* monoclinic Co₄Pt₃Mn₂ intermetallic (C2/m), under biaxial strain of -2.4% in the (001) plane: HSE06 magnetic moment 1.9 μB per atom
* monoclinic V₄S₂Te₃Se₃ (Pm): rVV10 magnetic moment 0.3 μB per atom
* trigonal Na₂IrF₆ (sodium hexafluoroiridate(IV)) (P3̄1m), under biaxial strain of +0.5% in the (0001) plane: r2SCAN magnetic moment 0.1 μB per atom
* AmOBr (americium oxybromide), 2D sheet, in-plane strain: +2.25%, biaxial: LDA+U+SOC magnetic moment 1.9 μB per atom
* tetragonal TiNbCu₄Al₂ intermetallic (P4/mmm), under biaxial strain of +1% in the (001) plane: PBEsol (remark: doubtful) magnetic moment 0.1 μB per atom
* tetragonal MgTi₄Co₅ intermetallic (P4/mmm): LDA (remark: doubtful) magnetic moment 0.0 μB per atom
* rhombohedral CoPd₅ intermetallic (R32), under 12 GPa pressure: LDA magnetic moment 0.6 μB per atom
* orthorhombic Fe₅Ir intermetallic (Cmmm): PBEsol magnetic moment 2.2 μB per atom
* orthorhombic CuMoO₄ (copper molybdate) (Cmcm): HSE06 magnetic moment 0.2 μB per atom
* orthorhombic RuNi₃Cu₄ intermetallic (Cmm2), +3.38% shear deformation between [010] and [100]: PBEsol magnetic moment 0.1 μB per atom
* cubic TaRhCoZn intermetallic (F4̄3m): TM magnetic moment 0.3 μB per atom
* La2FeAlSe6 (Fm-3m): r2SCAN magnetic moment 0.5 μB per atom
* Rb2MoOCl5 (I4mm), +2% biaxial strain in the (110) plane, other dimensions held: mBJ magnetic moment 0.1 μB per atom
* tetragonal EuHCl (europium hydride chloride) (P4/nmm), +0.5% [110] uniaxial strain: PBEsol+U magnetic moment 2.3 μB per atom
* Pd6NiAg (P4/mmm), +1% uniaxial strain along [001]: vdW-DF2 (remark: doubtful) magnetic moment 0.2 μB per atom
* K3MnZn2F9 (P63/mmc): r2SCAN magnetic moment 0.3 μB per atom
* orthorhombic hafnium titanium chromium nitride (Hf₂TiCrN₄) (Imma): PBEsol magnetic moment 0.1 μB per atom
* tetragonal CoNiCu₆ intermetallic (P4/mmm), at the lattice parameters of NiPtCu₆: r2SCAN magnetic moment 0.2 μB per atom
* anti-ThCr2Si2-type BiGd₂O₂: MVS magnetic moment 2.8 μB per atom
* tetragonal MnPdGa₂ intermetallic (P4/mmm): PBEsol (remark: not the ground state) magnetic moment 0.5 μB per atom
* Cd3MnTe4 (R3m), spins ferromagnetic: SCAN magnetic moment 0.6 μB per atom
* rhombohedral thallium manganese fluoride (TlMnF₆) (R3̄): PBEsol+SOC magnetic moment 0.4 μB per atom
* Ag2MnSO6 (R3): LAK magnetic moment 0.3 μB per atom
* tetragonal iron cobalt aluminum carbide (Fe₂CoAlC) (P4/mmm): HSE06 magnetic moment 1.3 μB per atom
* tetragonal Mo₂Ag₂NiAl₃ intermetallic (P4mm): LDA magnetic moment 0.1 μB per atom
* cubic ErAl₂ (erbium dialuminide) (Fd3̄m), under biaxial strain of +1.6% in the (001) plane: PBEsol magnetic moment 0.8 μB per atom [experiment: unstrained ErAl2 (Fd-3m): saturation moment per atom = 2.567 μB (single crystal, 2 K, SQUID magnetometry at 7 T along the easy axis [111])]
* tetragonal Ti₄Fe₂IrRh intermetallic (P4/mmm): N12 magnetic moment 0.2 μB per atom
* orthorhombic CrCu₅ intermetallic (Cmmm), at the lattice parameters of CrNi₅: LDA magnetic moment 0.5 μB per atom
* hexagonal Cu₂NCl (P6̄m2): LDA magnetic moment 0.0 μB per atom
* monoclinic MnCoPd₂ intermetallic (C2/m): LDA magnetic moment 1.4 μB per atom
* Co4Ni (Immm), +2% biaxial strain in the (100) plane: PBEsol magnetic moment 1.4 μB per atom
* orthorhombic titanium manganese boride (TiMn₂B₄) (Immm): PBEsol+SOC magnetic moment 0.6 μB per atom